Calculated properties

crystal, space group, system, experiment, theory, remark, result
Mo6NiGa, Pm-3, -, -, SevenNet-0 (machine-learned potential), -, lowest optical-branch frequency at the BZ center (negative for an imaginary mode) 124.1 cm-1
NbSnSSe3, Cm, -, -, r2SCAN+rVV10, -, D(E) averaged from about 0.2 eV below to about 0.2 eV above EF 0.400 states/eV per atom
C10H6Br2AuI4N2, P-1, -, -, HSE06+D3(BJ), -, calculated bandgap 0.00 eV
C8H6N2O2S4, P-1, -, "a = 4.733, b = 5.627, c = 10.879 Å (single crystal, 298 K, single-crystal X-ray diffraction, on the paper's own axes)", HSE06+D3, -, unit-cell parameter a 4.817 Å; b 5.550 Å; cell parameter along the c axis 10.78 Å; density 1.719 g/cm³; mean nearest-neighbour distance 1.292 Å; d_min(N–first shell) 1.363 Å
V6AgSe8, R-3, -, -, PBEsol, -, stiffness matrix element C33 208.6 GPa; stiffness matrix element C44 24.67 GPa; isotropic Poisson ratio (VRH) 0.346; vL (polycrystal) 4.223 km/s; transverse elastic wave velocity in the polycrystal 2.048 km/s; ΘD (elastic) 259.9 K
HgCu7, Fm-3m, -, -, GFN1-xTB (tight binding), -, Hill shear modulus 10.70 GPa; Young's modulus (Voigt–Reuss–Hill average) 30.26 GPa; stiffness matrix element C11 65.72 GPa; stiffness matrix element C12 55.13 GPa; stiffness matrix element C44 17.08 GPa; isotropic Poisson ratio (VRH) 0.414
HfTiO4, P4/nmm, on the lattice of HfZrO4, "HfTiO4 (orthorhombic, Pbcn): optical gap 3.42 eV (film, annealed, indirect allowed transition, XPS Hf:Ti 0.38:0.62, optical absorption)", HSE06, -, calculated bandgap 2.62 eV
ScCo2C, P6222, pressure: 10 GPa, -, LDA, -, D(E) averaged from about 0.4 eV below to about 0.4 eV above EF 0.842 states/eV per atom
CoPd4Ni2Cu, P4mm, +2% biaxial strain in the (001) plane, -, PBEsol, "doubtful: the k-mesh, or the interpolation on it, may be too coarse", net magnetization 0.58 μ_B/atom
MgTaCo2, Fm-3m, constrained to the MgZrCo2 lattice, -, WC, -, net magnetization 0.24 μ_B/atom
LiS, Fm-3m, -, -, r2SCAN, -, formation energy -0.62 eV atom⁻¹
Y5NiSe4, I4/m, +1.6% biaxial strain in the (001) plane, -, MACE-MPA-0 (machine-learned potential), -, cell volume per atom 24.9 Å³/atom
Ta4Ir5P5, I-4, pressure: 4 GPa, -, PBEsol, -, cell volume per atom 17.3 Å³/atom
Zr2WTi2C5, R-3m, pressure: 8 GPa, -, CHGNet 0.3.0 (machine-learned potential), -, cell volume per atom 11.0 Å³/atom
Ce4Pt3AuIn2, Amm2, -, -, r2SCAN, -, cell volume per atom 23.4 Å³/atom
ZrNbGaC, P-6m2, "P-6m2 ordered phase, 0% dissimilar pairs", -, r2SCAN, -, D(E) averaged from about 0.4 eV below to about 0.4 eV above EF 0.378 states/eV per atom; energy relative to the P-6m2 ordering with 33% unlike pairs 21.62 meV per atom
HfZr3Ti3Al, P3m1, -, -, OFR2, doubtful: it includes the strain energy of another functional's geometry, formation energy -0.05 eV atom⁻¹
CsCdAlP2, C2/m, -, -, r2SCAN, doubtful, hole effective mass mh* harmonically averaged over directions 0.736 mₑ
CeRu2CP, Cmcm, "biaxial ε∥ = +0.75%, (001) plane", -, r2SCAN, -, calculated bandgap 0.00 eV
LiTaSe3, Pnma, -, -, MACE-MPA-0+D3(BJ) (machine-learned potential), doubtful: it relaxed to a cell whose proportions differ from the given one's by over 8%; without LO-TO splitting, maximum zone-center phonon frequency (no LO-TO splitting) 449 cm-1
CaPdSi3, Cmmm, -, -, HSE06, -, formation energy -0.51 eV atom⁻¹
La4Ni6Pt2SiGe7, I-42m, -, -, SG4, -, cell volume per atom 17.0 Å³/atom
Y2Ni8SiGe, Immm, +1% biaxial strain in the (001) plane, -, PBEsol, -, cell volume per atom 13.5 Å³/atom
In6P4AsSb, P3m1, -, -, r2SCAN, -, calculated bandgap 0.00 eV